Calculated properties

[r2SCAN] trigonal Ru3Pd (space group P-3m1, trigonal): atomic volume = 14 Å^3/atom
[r2SCAN] NaTaNb2N4 (space group Pmma): atomic volume = 11 Å^3/atom
[r2SCAN+rVV10] tetragonal Zn5CN2 (space group P-4m2, tetragonal): atomic volume = 14 Å^3/atom
[r2SCAN+rVV10] monoclinic ordered ReBr0.5Cl3.5 (space group P2/c, monoclinic): atomic volume = 24 Å^3/atom
[r2SCAN] orthorhombic SrZnS2 (space group Pca21, orthorhombic): atomic volume = 24 Å^3/atom
[r2SCAN+rVV10] triclinic AuGeSe3 (space group P-1, triclinic): atomic volume = 26 Å^3/atom
[r2SCAN+rVV10] monoclinic P4S5 (space group P21, monoclinic): atomic volume = 24 Å^3/atom [experiment: P4S5 (P21/m): volume 23.20 Å³/atom (diffraction)]
[r2SCAN+rVV10] trigonal NiC (space group P-3m1, trigonal): atomic volume = 9 Å^3/atom
[r2SCAN+rVV10] monoclinic Ru2Pd3Sb5 (space group P21/c, monoclinic): atomic volume = 19 Å^3/atom
[r2SCAN+U] monoclinic Cu3O4 (space group P21/c, monoclinic): atomic volume = 10 Å^3/atom
[r2SCAN+rVV10] ScTiSbO6 (space group P21212): atomic volume = 11 Å^3/atom
[r2SCAN] monoclinic Cu2Be2GeO5 (space group P2/c, monoclinic): atomic volume = 11 Å^3/atom